{"formula": "monoclinic TiPd₂Au₄", "sg": "C2/m, no. 12", "xc": "r2SCAN", "V/N [Å3/atom]": 16.3}
{"formula": "monoclinic ordered In₀.₂Ga₀.₂Al₀.₆N", "sg": "Cm, no. 8", "case": "substitutional O on the N site (next to 2 Al, 1 Ga and 1 In), 1 of 15 replaced", "xc": "r2SCAN", "calculated largest eigenvalue gap in the neighborhood of the Fermi level [eV]": 1.828, "calculated energy separation between the highest filled and lowest empty states [eV]": 0.000}
{"formula": "monoclinic SrMg₃Cu", "sg": "P2₁/m, no. 11", "case": "(001) facet, film thickness 13.7 Å", "xc": "PBEsol", "density of electronic states g(E) within roughly 0.2 eV on either side of the Fermi level [states/eV per atom]": 0.684}
{"formula": "BaSc2Ni9", "sg": "R-3m", "xc": "r2SCAN", "density of electronic states g(E) within roughly 0.4 eV on either side of the Fermi level [states/eV per atom]": 0.881, "spin polarization ratio near the Fermi energy [%]": -37.05, "max. atomic spin moment m_s [Bohr magnetons]": 0.342}
{"formula": "orthorhombic YGa₂AlN₄", "sg": "Pmm2, no. 25", "case": "neutral Al on the Y site, 32-site supercell, all Δμ = 0 relative to the elemental phases", "xc": "LDA", "remark": "doubtful: it includes the strain energy of another functional's geometry", "E_f [eV]": 0.23}
{"formula": "orthorhombic Cd₂ZnS₂Te", "sg": "Imm2, no. 44", "xc": "PET-MAD-S 1.6 (machine-learned potential)", "formation energy [eV atom⁻¹]": -0.74}
{"formula": "trigonal H₆Cu₃ZnO₆Cl₂", "sg": "P-3m1, no. 164", "case": "neutral Zn on the Cu site, 36-atom simulation cell", "xc": "PBEsol", "calculated largest eigenvalue gap in the neighborhood of the Fermi level [eV]": 1.174, "calculated energy separation between the highest filled and lowest empty states [eV]": 0.163}
{"formula": "MgNiSi", "sg": "P4/nmm", "case": "neutral Si-on-Mg antisite, 48-atom cell", "xc": "LDA", "density of electronic states g(E) within roughly 0.4 eV on either side of the Fermi level [states/eV per atom]": 0.484}
{"formula": "orthorhombic AuSnBi₂", "sg": "Pmmn, no. 59", "xc": "r2SCAN", "density of electronic states g(E) within roughly 0.2 eV on either side of the Fermi level [states/eV per atom]": 0.438}
{"formula": "alpha-Cu3V2O8", "sg": "P-1", "case": "(001) surface, 12.1 Å film", "xc": "PBEsol", "calculated band gap [eV]": 0.00, "experiment": "bulk Cu3V2O8 (P-1): band gap = 2.18 eV (powder, diffuse reflectance)"}
{"formula": "Co", "sg": "P6/mmm", "case": "(0001) surface, 3.2 Å film", "xc": "HSE06", "remark": "doubtful: the cells may be in different spin or electronic states, so their differences needn't come from the stated change", "E_vac − E_F [eV]": 4.25, "experiment": "Co (hcp, P63/mmc): work function = 5.1 eV ((0001) face, 300 K, photoemission)"}
{"formula": "spinel ZnGa2O4", "sg": "Fd-3m", "xc": "PBEsol+SOC", "calculated largest eigenvalue gap in the neighborhood of the Fermi level [eV]": 2.534, "calculated energy separation between the highest filled and lowest empty states [eV]": 2.534}
{"formula": "orthorhombic CuHgSeBr", "sg": "Pmma, no. 51", "case": "substitutional In on the Hg site (site 2 of 2), 1 of 8 replaced", "xc": "AM05", "remark": "doubtful: it includes the strain energy of another functional's geometry", "ΔE_sub [eV]": 0.08}
{"formula": "NiAgF2", "sg": "R-3m", "case": "(11-20) surface, 5.8 Å film", "xc": "HISS", "max. atomic spin moment m_s [Bohr magnetons]": 1.804}
{"formula": "alpha-hafnium diantimonide", "case": "(010) facet, film thickness 11.2 Å", "xc": "PBEsol", "E_vac − E_F [eV]": 4.85}
{"formula": "lautite (CuAsS)", "case": "substitutional Br on the S site, 1 of 8 replaced", "xc": "r2SCAN", "density of electronic states g(E) within roughly 0.4 eV on either side of the Fermi level [states/eV per atom]": 0.182}
{"formula": "cubic Ni₂As", "sg": "Fm-3m, no. 225", "case": "substitutional Ga on the As site, with 6.25% gallium", "xc": "MS-PBEl", "density of electronic states g(E) within roughly 0.4 eV on either side of the Fermi level [states/eV per atom]": 0.799}
{"formula": "tetragonal titanium trialuminide", "sg": "I4/mmm, no. 139", "case": "substitutional Nb on the Al site (site 3 of 5), with 8.33% niobium", "xc": "SCAN", "density of electronic states g(E) within roughly 0.4 eV on either side of the Fermi level [states/eV per atom]": 0.402}
{"formula": "ilmenite-type ZnSnO3", "sg": "R-3", "case": "Ta substituting for Sn, 1 in 8", "xc": "BLYP+U", "calculated largest eigenvalue gap in the neighborhood of the Fermi level [eV]": 2.053, "calculated energy separation between the highest filled and lowest empty states [eV]": 0.000, "experiment": "undoped ZnSnO3 (R-3): optical gap = 3.7 eV (at an unstated temperature, by optical absorption)"}
{"formula": "SrAu4ZnIn", "sg": "I-4m2", "case": "(100) surface, 7.1 Å film", "xc": "PET-OMAD-S (machine-learned potential)", "surface formation energy [J m-2]": 0.90}
{"formula": "VS3", "sg": "P-1", "xc": "vdW-DF2", "remark": "doubtful: it includes the strain energy of another functional's geometry", "formation energy [eV atom⁻¹]": -0.71}
{"formula": "orthorhombic Ti₃VIn₂", "sg": "Amm2, no. 38", "xc": "rSCAN", "remark": "doubtful", "calculated band gap [eV]": 0.00}
{"formula": "CaF2-type nickel disilicide", "case": "substitutional In on the Ni site, 1 of 16 replaced", "xc": "PBEsol", "remark": "doubtful", "density of electronic states g(E) within roughly 0.4 eV on either side of the Fermi level [states/eV per atom]": 0.357}
{"formula": "MgPb2S2Se", "sg": "P3m1", "xc": "PET-OMat-S (machine-learned potential)", "min. optical phonon freq. at Γ (imag. as negative) [cm-1]": 43.95}
{"formula": "monoclinic Pt₇Sn₃", "sg": "C2/m, no. 12", "case": "(110) facet, film thickness 7.6 Å", "xc": "PBEsol", "mean NN distance [Å]": 2.661, "z_max − z_min of the slab's atomic positions [Å]": 6.514, "shortest interatomic distance d_min [Å]": 2.625}
{"formula": "tetragonal BaCu₂InS₄", "sg": "I-42m, no. 121", "case": "neutral In on the Ba site, 32-site supercell, all Δμ = 0 relative to the elemental phases", "xc": "LDA", "remark": "doubtful: it includes the strain energy of another functional's geometry", "E_f [eV]": 4.69}
{"formula": "hexagonal BaMg₆Ga₄", "sg": "P-6m2, no. 187", "case": "neutral Mg vacancy (12-fold site), 33-atom simulation cell", "xc": "r2SCAN", "average outward breathing displacement of the defect's nearest neighbours [Å]": -0.033, "maximum host-atom displacement [Å]": 0.242}
{"formula": "triclinic Ga₇As₅Sb₂", "sg": "P1, no. 1", "case": "neutral Sb vacancy (site 2 of 2), 28-site supercell, all Δμ = 0 relative to the elemental phases", "xc": "AM05", "remark": "doubtful: it includes the strain energy of another functional's geometry", "E_f [eV]": 2.56}
{"formula": "trigonal K₂CuIrH₆", "sg": "P-3m1, no. 164", "xc": "r2SCAN", "remark": "doubtful", "hole conductivity effective mass (directional harmonic mean) [m0]": 2.055}
{"formula": "Nb2Si3C5", "sg": "P3m1", "xc": "r2SCAN+rVV10", "density of electronic states g(E) within roughly 0.4 eV on either side of the Fermi level [states/eV per atom]": 0.327}
{"formula": "NbMoS4", "sg": "Pmmn", "case": "sheet, 2 layers", "xc": "r2SCAN+D3(BJ)", "density of electronic states g(E) within roughly 0.2 eV on either side of the Fermi level [states/eV per atom]": 0.433}
{"formula": "monoclinic NbW₄", "sg": "C2/m, no. 12", "case": "(110) facet, film thickness 4.2 Å", "xc": "r2SCAN+SOC", "density of electronic states g(E) within roughly 0.2 eV on either side of the Fermi level [states/eV per atom]": 0.895}